tetragonal Ca3SbBrCl2 in P4/mmm
functional: BLYP
formation energy from the elements: -2.04 eV per atom

Cd2ZnS2Se in Imm2
functional: DFT (r2SCAN)
a: 4.098 Å
unit-cell parameter b: 12.24 Å
unit-cell parameter c: 5.843 Å
theoretical density: 4.909 g/cm^3
mean NN distance: 2.426 Å

hexagonal AuScHg in P-62m
functional: r²SCAN-L
D(E) averaged from about 0.2 eV below to about 0.2 eV above E_F: 0.727 states/eV per atom

Sr3Nb2O8 in R-3m
functional: HSE06@PBE
theoretical bandgap: 5.83 eV

orthorhombic Sn2Fe5Si in Cmmm
functional: AM05
remark: not the ground state
magnetic moment per atom: 0.16 Bohr magnetons per atom

NbW2Mo4 in C2/m, -0.8% uniaxial strain along [001]
functional: DFT (r2SCAN)
atomic volume: 16.0 Å3/atom

monoclinic C5FeO5 in C2/c, at 1.5 GPa
functional: r²SCAN+D3(BJ)
atomic volume: 13.6 Å3/atom
lab value: C5FeO5 (C2/c) at ambient pressure: volume 16.01 Å³/atom (diffraction)

ZrTi2PtSi4 in Pm, +1.6% biaxial strain in the (001) plane
functional: AM05
D(E) averaged from about 0.2 eV below to about 0.2 eV above E_F: 0.524 states/eV per atom